{"formula": "SrBiF6", "sg": "#166", "case": "at p = 8 GPa", "xc": "PBEsol", "volume [Å³/atom]": 13.4}
{"formula": "Z-phase NbCrN", "xc": "MACE-MPA-0 (machine-learned potential)", "formation energy [eV/atom]": -0.76}
{"formula": "YAgO2", "sg": "#194", "xc": "r2SCAN-L", "remark": "doubtful", "hole mass (harmonic mean over directions) [m_e]": 1.749}
{"formula": "AgSbS16F6", "sg": "#15", "case": "at p = 0.5 GPa", "xc": "HSE06+D3(BJ)", "lowest optical phonon at the zone centre (negative if imaginary) [cm⁻¹]": 27.65}
{"formula": "RbBeP", "sg": "#194", "xc": "PET-OMAD-S (machine-learned potential)", "shear modulus (Hill average) [GPa]": 35.19, "Young's modulus (Hill average) [GPa]": 82.61, "elastic constant C11 [GPa]": 120.3, "elastic constant C12 [GPa]": 17.36, "elastic constant C13 [GPa]": 9.72, "elastic constant C33 [GPa]": 76.22}
{"formula": "Rh6PdCu", "sg": "#12", "xc": "PBEsol", "formation energy [eV/atom]": 0.06}
{"formula": "hexagonal Sb2Te", "sg": "#164", "case": "+3% [11-20] uniaxial strain", "xc": "LDA", "density of states within about 0.2 eV of the Fermi level [states/eV per atom]": 0.079}
{"formula": "ordered SnSe0.25S0.75", "sg": "#6", "case": "(010)-plane biaxial strain: -3.6%", "xc": "PET-MAD-S 1.6 (machine-learned potential)", "volume [Å³/atom]": 24.6}
{"formula": "Sc2Ge3", "sg": "Immm", "xc": "PET-MAD-S 1.6 (machine-learned potential)", "lowest optical phonon at the zone centre (negative if imaginary) [cm⁻¹]": -51.72}
{"formula": "rock-salt strontia", "xc": "r²SCAN", "remark": "doubtful", "bulk modulus [GPa]": 94, "measured": "bulk modulus 84.4 GPa (240 K, from single-crystal elastic constants)"}
{"formula": "TiNb2", "sg": "#63", "case": "(100)-plane biaxial strain: +2%", "xc": "r²SCAN", "volume [Å³/atom]": 17.9}
{"formula": "C9H7As3", "sg": "#2", "case": "at p = 4 GPa", "xc": "r2SCAN+D3(BJ)", "lattice constant a [Å]": 3.658, "lattice constant b [Å]": 9.110, "lattice constant c [Å]": 12.64, "density [g/cm³]": 2.771, "mean distance to the nearest neighbour [Å]": 1.251, "shortest distance from H to its first shell of neighbours [Å]": 1.077}
{"formula": "InBSb2", "sg": "#160", "xc": "PBEsol", "volume [Å³/atom]": 25.5}
{"formula": "CoAg2Cu2", "sg": "#139", "xc": "LDA", "orbital moment of the most magnetic element [μB]": 0.108, "Poisson's ratio (Hill average)": 0.370, "longitudinal speed of sound in a polycrystal [km/s]": 4.769, "transverse speed of sound in a polycrystal [km/s]": 2.169, "elastic Debye temperature [K]": 311.1}
{"formula": "TiMnPd6", "sg": "P4/mmm", "case": "at 10 GPa", "xc": "PBEsol", "magnetic moment [μB/atom]": 0.52}
{"formula": "HfVBr6", "sg": "P-31m", "case": "spins up-up-down", "xc": "LDA", "largest spin moment on one atom [μB]": 2.299, "energy relative to the parallel start [meV per V atom]": -44.12}
{"formula": "TaGe2 (tantalum digermanide)", "sg": "#12", "xc": "r²SCAN", "density of states within about 0.2 eV of the Fermi level [states/eV per atom]": 0.509}
{"formula": "Ni5Ag2Sn", "sg": "I4/mmm", "xc": "optB88-vdW", "remark": "doubtful: it includes the strain energy of another functional's geometry", "formation energy [eV/atom]": 0.05}
{"formula": "δ-tungsten mononitride", "xc": "LAK", "calculated band gap [eV]": 0.00}
{"formula": "LaSc3As4Se4", "sg": "#6", "case": "(010)-plane biaxial strain: +0.75%", "xc": "HSE06", "calculated smallest direct gap [eV]": 0.957, "energy relative to the unstrained cell [meV/atom]": 0.703, "mean in-plane stress, positive in tension [GPa]": 1.029}
{"formula": "Ta3W2Mo3", "sg": "#71", "xc": "OFR2", "density of states within about 0.2 eV of the Fermi level [states/eV per atom]": 0.472}
{"formula": "Rh7Li", "sg": "#225", "xc": "PBEsol", "bulk modulus [GPa]": 252}
{"formula": "V7Sn", "sg": "#139", "xc": "HISS", "volume [Å³/atom]": 13.8}
{"formula": "U2PN2", "sg": "#164", "xc": "PBEsol", "density of states within about 0.2 eV of the Fermi level [states/eV per atom]": 1.747, "spin polarisation near the Fermi level [%]": 37.96, "largest spin moment on one atom [μB]": 0.506, "Poisson's ratio (Hill average)": 0.248, "longitudinal speed of sound in a polycrystal [km/s]": 4.994, "transverse speed of sound in a polycrystal [km/s]": 2.891, "measured": "ordered moment 1.7 μB (for U, at 4 K, by neutron diffraction)"}